Computed values

1. orthorhombic ZrTiO4 (zirconium titanate) in #31, (100) face, 3.9 Å film: DFT-PBE ionization potential 7.56 eV
2. SrCl2 in Pnnm, (100) surface, 9.9 Å film: DFT-PBEsol ionization potential 7.48 eV
3. trigonal MgZnTe2 in #156, (11-20) face, 8.8 Å film: DFT (r2SCAN) ionization potential 5.87 eV
4. zinc-blende indium phosphide, (110) face, 4.2 Å film: HSE06@PBE ionization potential 5.76 eV; vs experimental value: ionisation energy = 5.85 eV ((110) face, photoemission)
5. monoclinic BaSnS2 in #14, (010) face, 12.0 Å film: DFT-PBE ionization potential 3.71 eV
6. rhombohedral In4GaP5 in #160, (11-20) face, 6.1 Å film: DFT-PBE ionization potential 5.28 eV
7. CdI2 (cadmium iodide), Al replacing Cd (Al_Cd) in a sheet, under +2.25% of biaxial strain in its plane, 14.3% Al: DFT-PBE ionization potential 4.40 eV
8. tetragonal CoF2 (cobalt(II) fluoride) in #136, (100) face, 4.6 Å film: DFT-PBEsol ionization potential 5.63 eV
9. monoclinic SiGeO4 in #4, (100) face, 4.4 Å film: r²SCAN+D3(BJ) ionization potential 8.75 eV
10. trigonal CaZn2Sb2 in #164, (11-20) face, 8.8 Å film: DFT (LDA) ionization potential 4.04 eV
11. orthorhombic Au2S3 (gold(III) sulfide) in #43, (010) face, 3.6 Å film: HSE06@PBE (remark: doubtful: the step to a band edge, which was taken from another method's bands, may not hold here) ionization potential 6.02 eV
12. rhombohedral CdZnS2 in #160, (11-20) face, 5.9 Å film: DFT (r2SCAN) ionization potential 6.17 eV
13. rhombohedral GeBiSbTe4 in #160, two-dimensional structure, 1 layer: rev-vdW-DF2 (remark: doubtful) ionization potential 5.22 eV
14. YCl3 in C2/m, sheet, 2 layers: DFT (LDA) ionization potential 8.43 eV
15. trigonal CaZn2P2 in #164, (11-20) face, 4.0 Å film: hybrid DFT (HSE06) ionization potential 4.94 eV; vs experimental value: CaZn2P2 (P-3m1): ionisation energy = 5 eV (powder, photoelectron yield spectroscopy)
16. In3AlGa2Se6, two-dimensional structure: hybrid DFT (HSE06) (remark: doubtful) ionization potential 6.64 eV